Simulation summary

| formula | symmetry | case | expt. | theory | remark | result |
|---|---|---|---|---|---|---|
| Li2TlSbO4 | I-42m | - | - | HISS+SOC | - | computed band gap 3.28 eV |
| rhombohedral NiSnF6 | R-3, #148 | - | - | MACE-MPA-0 (machine-learned potential) | without LO-TO splitting | highest zone-center phonon 594 cm⁻¹ |
| CuNiGe3O8 | Cm | -2.25% biaxial strain in the (100) plane | - | DFT (r2SCAN) | - | lowest optical phonon at the zone centre (negative if imaginary) 160.1 cm⁻¹ |
| orthorhombic CaCuIn2 | Cmcm, #63 | at 0.5 GPa | CaCuIn2 (Cmcm) at ambient pressure: volume = 22.09 Å³/atom (diffraction) | hybrid DFT (HSE06) | - | volume 22.4 Å³ per atom |
| rhombohedral In5Ga2P3As4 | R3m, #160 | - | - | Hartree-Fock | - | volume 26.7 Å³ per atom |
| Na2AgCl3 | Immm | -2% biaxial strain in the (001) plane | - | rMGGAC | - | computed smallest direct gap 3.994 eV |
| B2 MnPd | Pm-3m | +5.4% shear strain between [110] and [001] | - | MACE-MPA-0 (machine-learned potential) | not the ground state | lowest optical phonon at the zone centre (negative if imaginary) 160.6 cm⁻¹ |
| tetragonal Sc2InN3 | I4/mmm, #139 | at 10 GPa | - | PET-OMat-S+D3(BJ) (machine-learned potential) | - | mean lattice thermal conductivity at 300 K 24.11 W/(m K); lattice thermal conductivity across the c axis at 300 K 28.08 W/(m K); mean lattice thermal conductivity at 300 K with a single isotope of each element 24.15 W/(m K) |
| Ta4Zr2C3 | P3m1 | - | - | PET-OMAD-S (machine-learned potential) | - | elastic constant C44 59.25 GPa; Poisson's ratio (Hill average) 0.305; longitudinal speed of sound in a polycrystal 4.944 km/s; transverse speed of sound in a polycrystal 2.616 km/s; elastic Debye temperature 357.1 K |
| BaCa2SeO6 | R-3 | +2% biaxial strain in the (0001) plane | - | hybrid DFT (HSE06) | - | computed smallest direct gap 4.762 eV; energy relative to the unstrained cell 8.167 meV/atom; mean in-plane stress, positive in tension 4.444 GPa |
| trigonal ZrSn2S4Se2 | P3m1, #156 | +3% uniaxial strain along [11-20], other dimensions held | - | HSE06+D3(BJ) | - | lowest optical phonon at the zone centre (negative if imaginary) 25.50 cm⁻¹ |
| orthorhombic ordered MnSb0.2As0.8 | Immm, #71 | - | - | DFT (r2SCAN) | - | magnetic moment 2.00 μB per atom |
| Au4SiP | R-3m | - | - | DFT (PBEsol) | - | formation energy 0.08 eV per atom |
| orthorhombic PbPdPt2O6 | Cmmm, #65 | - | - | MACE-MPA-0 (machine-learned potential) | - | formation energy -0.80 eV per atom |
| cubic GaB3N4 | P-43m, #215 | - | - | B3LYP | - | computed band gap 5.64 eV |
| orthorhombic K3NbO4 | Imm2, #44 | - | - | SCAN+rVV10 | - | volume 21.4 Å³ per atom |
| tetragonal TiPt6Pd | P4/mmm, #123 | - | - | DFT (r2SCAN) | - | computed band gap 0.00 eV |
| trigonal GaAl2NP2 | P3m1, #156 | - | - | PET-OMAD-S (machine-learned potential) | - | bulk modulus 100 GPa |
| orthorhombic NbRh5 | Cmmm, #65 | -2.4% biaxial strain in the (001) plane | - | DFT (r2SCAN) | - | lattice constant a 3.757 Å; lattice constant b 11.23 Å; lattice constant c 3.952 Å; density 12.10 g/cm³; mean distance to the nearest neighbour 2.630 Å; shortest distance from Nb to its first shell of neighbours 2.623 Å |
| orthorhombic yttrium(III) sulfide (Y2S3) | Fddd, #70 | - | Y2S3 (monoclinic, P21/m): band gap = 2.58 eV | DFT (r2SCAN) | - | computed band gap 2.18 eV |
| Ti3W | Amm2 | - | - | DFT (r2SCAN) | - | volume 16.6 Å³ per atom |
| hexagonal tantalum monosulfide (TaS) | P63/mmc, #194 | - | - | MACE-MPA-0 (machine-learned potential) | - | lowest optical phonon at the zone centre (negative if imaginary) 109.2 cm⁻¹ |
| CaCo3B2 | P6/mmm | - | - | WC | - | computed band gap 0.00 eV |
| rhombohedral ordered Sn0.2Ge0.8Se0.8Te0.2 | R3m, #160 | - | - | TASK | - | electron effective mass 0.22 electron masses |